Calculated properties

At the TM level, a Pb-for-As substitution (next to 3 Hf and 3 Ta) in Ta₃HfC₂As₂ [P3m1, #156] (1 in 8) shows a substitution energy of 2.76 eV.
According to r2SCAN+SOC, intermetallic W₈Mo [I4/mmm, #139] has a density of states within about 0.4 eV of the Fermi energy of 0.430 states/eV per atom.
At the DFT-r2SCAN level, an As-for-Te substitution in Cs₆OTe₂ [Fm3̄m, #225] (12.5% As) shows a lattice parameter along the a axis of 11.55 angstrom, a doped-site bond distance d_avg, averaged over the 12 nearest neighbours of 4.063 angstrom and a volume change per atom of -0.577 %.
According to r2SCAN+rVV10, a Zn-for-Cd substitution in francium cadmium chloride (FrCdCl₃) [Pm3̄m, #221] (1 in 8) has a calculated widest band gap in the vicinity of the Fermi level of 2.424 eV and a calculated highest occupied to lowest unoccupied eigenvalue gap of 2.424 eV.
According to HSE12s, Ag₄SiSe₄ [Cm, #8] has a calculated widest band gap in the vicinity of the Fermi level of 1.058 eV and a calculated highest occupied to lowest unoccupied eigenvalue gap of 1.058 eV.
At the SOGGA level, Mg4Te3S [Amm2] shows an average electronic part of the relative permittivity of 5.230 and a static refractive index n(0) averaged over directions of 2.287.
At the DFT (LDA) level, LaPTe [Pnma] shows a calculated E_g of 0.00 eV.
At the DFT-PBEsol level, intermetallic Hf₂Ir [Fd3̄m, #227] shows a ν_H of 0.373.
According to DFT-PBEsol, Ni substituting for Ir in Fe7Ir [P4/mmm] (1 in 4) has a density of states within about 0.4 eV of the Fermi energy of 0.932 states/eV per atom, a spin polarization P close to the Fermi level of 12.01 %, a total spin magnetic moment of the cell of 69.23 μB and a highest spin magnetic moment among all atomic sites of 2.461 μB.
At the DFT-r2SCAN level, neutral antisite Sc on the Zr sublattice in intermetallic ScZrRuAg [P4mm, #99] (32-atom cell) shows a mean outward NN displacement Δr around the defect of -0.009 angstrom and a maximum atomic displacement in the host lattice of 0.044 angstrom.
According to DFT (LDA), the (010) surface of Ag2GeS3 [P21/c] (9.7 Å film) (remark: doubtful: it includes the strain energy of another functional's geometry) has a specific surface energy of 0.34 J m⁻².
At the DFT-HSE06 level, an Ir-for-Zr substitution in barium zirconium oxide (BaZrO₃) [I4/mcm, #140] (1 in 6) shows a calculated widest band gap in the vicinity of the Fermi level of 1.819 eV, a calculated highest occupied to lowest unoccupied eigenvalue gap of 0.000 eV, a total spin magnetic moment of the cell of 1 μB and a highest spin magnetic moment among all atomic sites of 0.669 μB. Experimentally, undoped BaZrO3 (Pm-3m) has a band gap of 5.02 eV (powder, diffuse reflectance).
At the r2SCAN+SOC level, ScBr3 [R-3] shows a calculated E_g of 3.16 eV. When it is measured, the optical gap is 3.5 eV (p to d band edge, approximate, optical absorption).
At the DFT-HSE06 level, manganese iron germanide (MnFeGe) [Cmcm, #63] shows a magnetic moment of 2.03 μ_B/atom.
At the r2SCAN+rVV10 level, calcium lead telluride (CaPb₂Te₃) [Immm, #71] shows a V/N of 33.6 Å³ per atom.
At the DFT-HSE06 level, Ti4MoNi [P4/mmm] (remark: doubtful: it includes the strain energy of another functional's geometry) shows a formation energy of -0.07 eV atom⁻¹.